Computed values

Formula  Space group  expt.  Method  Remark  ΔH_f [eV atom⁻¹]
ordered Cd0.25Hg0.75S  P-43m  -  mBEEF  -  -0.31
LiAuS2  C2/m  -  r2SCAN  -  -0.62
SrMgAg2Zn2  P-3m1  -  BEEF-vdW  doubtful: it includes the strain energy of another functional's geometry  -0.22
Pt2Cu  Pnma  -  PBEsol  -  -0.10
ordered Sr0.5Ca0.5InAlTe0.5Se3.5  P1  -  HSE06  -  -1.22
Ag3HfF7  Cm  -  LDA  doubtful: it includes the strain energy of another functional's geometry  -2.33
K2CdSnS4  C2  -  MACE-MPA-0 (machine-learned potential)  -  -0.86
Cs2WOBr3Cl2  Fmm2  -  PBEsol  -  -1.55
Fe4CoSb4  I4/m  -  SevenNet-l3i5 (machine-learned potential)  -  0.01
Pd2In  C2/m  Pd2In (Pnma): formation enthalpy -181.2 kJ/mol, or -0.6261 eV/atom (powder, 320 K, liquid-tin solution calorimetry)  r2SCAN  -  -0.57
Cr2WMoN4  P3m1  -  TM  doubtful: it includes the strain energy of another functional's geometry  -0.47
vacancy-ordered double perovskite cesium hexabromohafnate  Fm-3m  formation enthalpy -1793 kJ/mol (298 K)  PET-OMAD-S (machine-learned potential)  -  -1.82
CdHg3O4  Pm  -  r²SCAN+D3(BJ)  -  -0.59
Cs4IrS3O  P1  -  SevenNet-0 (machine-learned potential)  not the ground state  -0.87
Ti2VC2  C2/m  -  PET-OMAD-S (machine-learned potential)  -  -0.74
Ti8In  I4/mmm  -  r²SCAN+D3(BJ)-ATM  doubtful: it includes the strain energy of another functional's geometry  -0.07